Calculated properties

Calculations on the (100) surface of Sr2V2O7 in P-1 (ending in O over O and O) with DFT (r2SCAN) yield a surface relaxation Δz of the outer O atoms (relative to the slab center, outward positive) of -0.12 angstrom. Calculations on the point defect Er$_\text{Sr}$ in F$_{6}$MgSrZn in P$\bar{3}$1c, trigonal with r2SCAN with HSE06 band edges yield a N$_{unpaired}$ (excluding 4f, q = +1) of 0.00, a N$_{unpaired}$ (excluding 4f, q = 0) of 1 and a N$_{unpaired}$ (excluding 4f, q = -1) of 0.00. With r2SCAN with HSE06 band edges, we obtain for the point defect V$_\text{Se}$ in ullmannite-type IrSbSe (remark: further charges may be stable) a number of unpaired electrons (q = +2) of 0.00, a number of unpaired electrons (q = +1) of 1, a number of unpaired electrons (q = 0) of 0.00 and a number of unpaired electrons (q = -1) of 1. Calculations on the (11$\bar{2}$0) surface plane of hexagonal Be$_{3}$N$_{2}$ (Be$_{3}$N$_{2}$ termination above Be$_{3}$N$_{2}$) with DFT (r2SCAN) yield a surface formation energy of 1.84 J/m^2. Calculations on a disordered solid solution of InP$_{0.489}$Sb$_{0.511}$ in F$\bar{4}$3m, cubic with r2SCAN+rVV10 yield an atomic volume of 29.8 Å^3/atom. Calculations on the (101) surface plane of rutile F$_{2}$Zn in P4$_{2}$/mnm, tetragonal (F termination above Zn) with DFT (r2SCAN) yield a filled surface-state position with respect to the VB maximum of 0.31 eV and a direction-averaged surface stress (tensile positive) of 1.2 N/m. With DFT (r2SCAN), we obtain for the (010) surface plane of B$_{4}$BaBi$_{2}$O$_{10}$ in P2$_{1}$/c, monoclinic (a half-occupied layer of O termination above O, BaBO$_{2}$, B, BO, Bi, O, Bi, BO, 2 O, 2 O, BO, Bi, O, Bi, BO, B, BaBO$_{2}$, O and 4 O) a filled surface-state position with respect to the VB maximum of 0.72 eV, an empty surface state depth below E$_{C}$ of 0.58 eV and a direction-averaged surface stress (tensile positive) of 0.3 N/m. With DFT (r2SCAN), we obtain for the (011) surface plane of AlVW$_{2}$ in Ama2, orthorhombic (a half-occupied layer of V termination above VWAl and, on the other side, a half-occupied layer of V termination above W$_{2}$Al) an average surface energy of 2.99 J/m^2 and an isotropic part of the mean tensile surface stress of 2.1 N/m. Calculations on the (100) surface of SrLaO2(O2) in Cm (ending in O over O, O and La, from the bulk band edges) with hybrid DFT (HSE06) yield an ionization potential (IP) of 7.24 eV. Calculations on the (111) surface plane of Heusler Pd$_{2}$SnZr (Pd termination above Zr) with DFT (r2SCAN) yield an E$_{vac}$ − E$_{F}$ of 4.42 eV. With DFT (r2SCAN), we obtain for the neutral point defect V$_\text{Nb}$ in NbPd$_{2}$ in Immm, orthorhombic (Nb-rich limit) a defect formation energy without geometry optimisation of 2.91 eV and a change in net magnetic moment of 0.0 μ_B. With hybrid DFT (HSE06), we obtain for the (001) surface plane of CsF$_{4}$Ti in P4/nmm, tetragonal (a half-occupied layer of Cs termination above Cs, from the bulk band edges) an ionization potential (IP) of 3.43 eV. With DFT (r2SCAN), we obtain for the (111) surface of Ca2AgSi3 in Fmmm (ending in AgSi over 2 Ca) a direction-averaged surface stress (tensile positive) of 0.3 N/m. Calculations on the S$_\text{C}$-F$_\text{i}$ associate in 4H-CSi with hybrid DFT (HSE06) (remark: shallow levels aren't counted) yield a highest thermodynamically stable charge state of 3 e and a most negative thermodynamically stable charge state of -1 e. Calculations on the point defect S$_\text{Ge}$ in δ-GeS$_{2}$ with r2SCAN+rVV10 with HSE06 band edges yield a zero-phonon line for hole capture in charge state -1 of 1.93 eV, a relaxation energy for hole capture in charge state -1 of 0.72 eV, a mean phonon energy ħω for hole capture at q = -1 of 13 meV, a Huang–Rhys factor (lower bound) for hole capture in the -1 charge state of 54.4, a classical activation energy for non-radiative capture of a hole by the defect with charge -1 of 0.50 eV and an emission peak energy for radiative hole capture in charge state -1 of 1.20 eV. Calculations on the point defect Al$_\text{Si}$ in high-pressure clinoenstatite (MgO$_{3}$Si) in C2/c, monoclinic with r2SCAN with HSE06 band edges yield a (0/1−) defect level above the top of the valence band of 1.58 eV and a (0/1−) defect level below the bottom of the conduction band of 5.06 eV. With r2SCAN with HSE06 band edges, we obtain for the point defect Mg$_\text{Li}$ in ordered LiTa$_{0.75}$Nb$_{0.25}$O$_{3}$ in R3, rhombohedral (Wyck. 3a, frac. coords. 0 0 0.75, most defect-favoring growth limit) (remark: further charges may be stable) a formation energy at the VBM for charge state +1 of -3.89 eV. Calculations on the (01$\bar{1}$2) surface plane of F$_{6}$MgTi in R$\bar{3}$, rhombohedral (F termination above 2 F, from the bulk band edges) with hybrid DFT (HSE06) yield an ionization potential (IP) of 11.76 eV. Calculations on a random alloy of Cu1.917Ag1.083AsS4 in Pmn21 with hybrid DFT (HSE06) yield a band gap from the valence band maximum to the conduction band edge near k = (0, 0, 0.34) of 1.26 eV, a band gap to the lowest conduction band at (0, 0, 0.5) on the Brillouin zone boundary of 1.33 eV and a band gap from the valence band maximum to the conduction band edge near k = (0, 0.5, 0.25) of 1.45 eV. With DFT (r2SCAN), we obtain for a dilute solid solution of cobalt in AlCNb$_{2}$ MAX phase in P6$_{3}$/mmc, hexagonal (remark: it replaces Al; with a chemical potential of -0.49 eV for the replaced atom) an enthalpy of solution from the pure element of 1.14 eV. Calculations on the (010) surface of Mg2CdS3 in Fdd2 (ending in MgCdS2 over S, from the bulk band edges) with DFT (r2SCAN) yield an ionization potential (IP) of 6.71 eV. Calculations on a self-trapped hole in Y2MoO3(SeO3)3 in P-1 with DFT (r2SCAN) yield a polaron binding energy of 0.62 eV, a trap level above the valence band edge of 1.69 eV, a strain energy of the distorted lattice of 1.07 eV and a hopping energy barrier E$_{hop}$ of 0.62 eV. With DFT (r2SCAN), we obtain for the (100) surface plane of B$_{2}$Fe in Pnma, orthorhombic (2 B termination above Fe) a surface formation energy of 2.85 J/m^2. Calculations on the point defect Zr$_\text{i}$ in ordered Hf$_{0.875}$Zr$_{0.125}$O$_{2}$ in P$\bar{1}$, triclinic (growth conditions giving the lowest defect formation energy) with r2SCAN with HSE06 band edges (remark: further charges may be stable) yield a formation energy at the VBM for charge state +4 of -9.85 eV, a formation energy at the VBM for charge state +3 of -6.90 eV, a formation energy at the VBM for charge state +2 of -3.30 eV, a formation energy at the VBM for charge state +1 of 0.76 eV and a formation energy at the VBM for charge state 0 of 5.14 eV. With DFT (r2SCAN), we obtain for the (10$\bar{1}$1) surface plane of CuEuP in P6$_{3}$/mmc, hexagonal (Cu termination above P) an E$_{vac}$ − E$_{F}$ of 3.67 eV. With r2SCAN with HSE06 band edges, we obtain for the point defect O$_\text{Sb}$ in La$_{3}$O$_{3}$Sb in C2/m, monoclinic a number of unpaired electrons (q = +1) of 0.00, a number of unpaired electrons (q = 0) of 1 and a number of unpaired electrons (q = -1) of 0.00. With hybrid DFT (HSE06), we obtain for the (110) surface plane of LuO$_{3}$Y in C2, monoclinic (O termination above YO and Y$_{2}$O, from the bulk band edges) an ionization potential (IP) of 5.81 eV. With hybrid DFT (HSE06), we obtain for the Sb$_\text{Ge}$-V$_\text{O}$ associate in rutile GeO$_{2}$ in P4$_{2}$/mnm, tetragonal a (3+/1+) defect level above the top of the valence band of 1.21 eV and a (3+/1+) defect level below the bottom of the conduction band of 2.52 eV. Calculations on alpha-MnSe with DFT (r2SCAN) yield an atomic volume of 19.9 Å^3/atom. Experiment gives it a volume of 20.66 Å³/atom (diffraction). Calculations on Mg on Ga's site next to S on O's site in beta-Ga2O3 in C2/m with PBE0 yield a (3+/1+) defect level above the top of the valence band of 2.12 eV and a (1+/1−) defect level above the top of the valence band of 2.43 eV. With DFT (r2SCAN), we obtain for the (001) surface of PbTi2O6 in C2/m (ending in O over Pb and, on the other side, ending in O over Ti) an average surface energy of 1.03 J/m^2, an empty surface state depth below E$_{C}$ of 0.56 eV and an isotropic part of the mean tensile surface stress of 1.5 N/m. With r2SCAN+rVV10, we obtain for the (010) surface plane of Bi$_{5}$La$_{6}$Te in C2/m, monoclinic (La$_{2}$Bi$_{2}$ termination above La$_{2}$Bi$_{2}$) an E$_{vac}$ − E$_{F}$ of 3.38 eV.